Computed values

| Formula | Symmetry | Case | Method | Remark | Theoretical band gap [eV] | expt. |
|---|---|---|---|---|---|---|
| tetragonal Ru2LaSrGe2 | P4mm | - | HSE06 hybrid DFT | - | 0.00 | - |
| In3Al2P2Sb3 | R3m | - | HSE06 hybrid DFT | - | 0.33 | - |
| rhombohedral Al3ScInN5 | R3m | [0001] axis strained uniaxially by -2.4% | HSE12 | - | 3.35 | - |
| tetragonal Zn5Ga2Ag | I4/mmm | - | r2SCAN meta-GGA | - | 0.00 | - |
| tetragonal PbSiGe6 | I-4 | ε_biax = +2% in the (001) plane | r2SCAN meta-GGA | - | 0.00 | - |
| hexagonal GaV2C | P63/mmc | +3% biaxial strain parallel to (0001), zero out-of-plane strain | DFT (PBEsol) | - | 0.00 | - |
| trigonal Lu3N2 | P-3m1 | - | HSEsol+SOC | - | 0.00 | - |
| orthorhombic Pb3TeO4I2 | Amm2 | - | HSE06 hybrid DFT | - | 2.63 | - |
| hexagonal CoAuTa | P63/mmc | - | HSE06 hybrid DFT | - | 0.00 | - |
| SrFI | P4/nmm | - | DFT (PBEsol) | - | 4.34 | - |
| GaAl2N3 | Cmc21 | - | DSH | - | 5.40 | GaAl2N3 (alloy, P63mc): band gap = 4.87 eV (film, optical transmittance and reflectance) |
| rhombohedral SnCdRbKCl6 | R3 | - | DD-r²SCANH | - | 4.33 | - |
| trigonal Zr2Hf2CN3 | P-3m1 | - | HSE03 | - | 0.00 | - |
| monoclinic LiH3O2 | C2/m | - | DFT-LDA | - | 4.81 | - |
| In4SSe3Te2 | R3m | - | DFT-LDA | - | 0.00 | - |
| tetragonal perovskite HfSrO3 | - | ε_biax = +1.5% in the (100) plane | HISS | - | 6.39 | unstrained HfSrO3 (cubic perovskite, Pm-3m): band gap = 6.1 eV |
| tetragonal CaSrF4 | P4/mmm | - | GW (G0W0@r²SCAN) | - | 10.44 | - |
| monoclinic AlHf2Ge2 | C2/m | - | r²SCAN+SOC | - | 0.00 | - |
| HfZrMn4 | F-43m | -0.5% uniaxial strain along [110] | TM | - | 0.00 | - |
| Zn4SeTe3 | P4/mmm | - | HSE06 hybrid DFT | - | 0.00 | - |
| tetragonal Cs2SbOF5 | I4mm | in the Cs2BiOF5 lattice | DD-RSH-CAM | - | 8.86 | - |
| rhombohedral Hg4CdSeTe4 | R3m | +4.5% biaxial strain parallel to (11-20), zero out-of-plane strain | vdW-DF-cx | - | 0.00 | - |
| pyrite-type MgO2 | - | ε_biax = -1.5% in the (001) plane | HSE06 hybrid DFT | - | 6.60 | MgO2 (Pa-3): optical gap = 4.41 eV (nanostructure, UV-Vis absorption) |
| tetragonal HfCs2Br5I | I4mm | [110] axis strained uniaxially by -2% | r²SCANh | - | 3.75 | - |
| SnGe5Se5Te | P3m1 | - | HSE06 hybrid DFT | - | 0.60 | - |
| Sc3Al3PNO6 | Cm | - | DSH | - | 3.47 | - |
| trigonal Zn2HgCd5Te8 | P3m1 | - | DD-PBE0 | - | 1.03 | - |
| tetragonal CuAgTa2 | P4mm | - | HSE06 hybrid DFT | - | 0.00 | - |
| monoclinic MgSbO2F | P21/m | - | r²SCAN+rVV10 | - | 3.71 | - |
| trigonal NbHf2C3 | P-3m1 | - | HSE06 hybrid DFT | - | 0.00 | - |
| tetragonal Mg3BN3 | P4/mmm | ε_biax = +2% in the (001) plane | DFT-LDA | doubtful: the gap is so narrow that the bands may be crossed or inverted | 0.09 | - |
| rhombohedral IrCsTe2 | R-3m | [0001] axis strained uniaxially by +1.5% | HSE06 hybrid DFT | - | 1.60 | - |